How well do first-principles methods describe CeFeSi-type GdTiGe?

Volume: lab: 21.32 Å³/atom (diffraction) | calculated: r2SCAN 21.46 Å³/atom